## C1 Ga4 N2 O1 (I-42m, #121)
SOGGA results
calculated Eg (direct): 1.659 eV

## Al6 As3 Ga1 P4 (R3m, #160), +1% (11-20) biaxial strain
r2SCAN results
calculated Eg (direct): 1.953 eV

## As1 Cd1 Sb1 Sr2 (Cmc2₁, #36), (010)-plane biaxial strain: +1.5%, cell clamped out of plane
DD-r²SCANH results
calculated Eg (direct): 1.092 eV

## LuTaO₄ (lutetium tantalate) (P2/c, #13), +2.4% strain along the [010] axis, no transverse cell relaxation
DD-RSH-CAM results
calculated Eg (direct): 7.411 eV

## pyrochlore cadmium pyrotantalate
PBEsol results
calculated Eg (direct): 2.415 eV

## Ba1 N2 O8 Zr1 (P-3m1, #164)
PBEsol results
calculated Eg (direct): 2.866 eV

## NaGaPH (P3m1)
DD-RSH-CAM results
calculated Eg (direct): 3.451 eV

## Al2 Te5 (I4/m, #87), at the lattice parameters of In₂Te₅
PBE0-1/3 results
calculated Eg (direct): 3.015 eV

## Al2 Ga2 N7 Sc3 (R-3m, #166), at the lattice parameters of Sc₃In₂Al₂N₇
r2SCAN results
calculated Eg (direct): 1.456 eV

## Al1 Au1 O2 (Pna2₁, #33)
HSE06 results
calculated Eg (direct): 3.163 eV

## MgTe (magnesium telluride) (R3m, #160), (0001)-plane biaxial strain: +1%, cell clamped out of plane
PBEsol+D3(BJ) results
calculated Eg (direct): 2.408 eV
measured: unstrained MgTe (F-43m): band gap = 3.67 eV (2 K)

## Rb3SbTe3 (R3m)
GW (G0W0 from r²SCAN) results
calculated Eg (direct): 2.216 eV

## Al1 Cs1 Se2 (C2/c, #15)
PBEsol results
calculated Eg (direct): 2.808 eV

## ZrAuAl (F-43m)
PBEsol0 results
calculated Eg (direct): 1.484 eV

## CdI2-type tin(IV) selenide, under +1.5% shear between [11-20] and [1-100]
HSE06+D3 results
calculated Eg (direct): 1.948 eV
energy relative to the unstrained structure: 0.743 meV atom⁻¹
shearing stress (τ): 0.597 GPa
measured: unstrained SnSe2 (CdI2 type, P-3m1): smallest direct gap = 1.97 eV (single crystal, 77 K, allowed direct transitions, optical absorption edge)

## Sc2InAlN4 (P2/m), +2.4% uniaxial strain along [100]
GW (G0W0 from r²SCAN) results
calculated Eg (direct): 2.759 eV

## Ag2 Br1 I1 (P4₂cm, #101)
evGW@r²SCAN results
calculated Eg (direct): 3.925 eV

## BeO (beryllia) (Pm-3n, #223)
evGW0@r²SCAN results
calculated Eg (direct): 7.980 eV
measured: BeO (P63mc): band gap = 10.59 eV (ground-state structure, not zinc-blende; at Γ)

## As4 In5 Sb1 (I-4m2, #119)
HSE06 results
calculated Eg (direct): 0.203 eV

## Al3PAs2 (P63mc), -1% uniaxial strain along [1-100]
HSE06 results
calculated Eg (direct): 2.670 eV

## delafossite copper(I) aluminate (R-3m, #166), uniaxially strained by -1% along [0001]
AM05 results
calculated Eg (direct): 2.522 eV

## Br2 Cl6 I3 Sb1 (P-1, #2)
DD-RSH-CAM results
calculated Eg (direct): 3.087 eV

## InAl2As3 (Imm2), -3.6% biaxial strain in the (001) plane
HSE06 results
calculated Eg (direct): 2.024 eV
energy relative to the unstrained structure: 22.99 meV atom⁻¹
mean in-plane stress (negative in compression): -4.309 GPa

## tetragonal potassium azide (I4/mcm, #140)
HSE06 results
calculated Eg (direct): 5.526 eV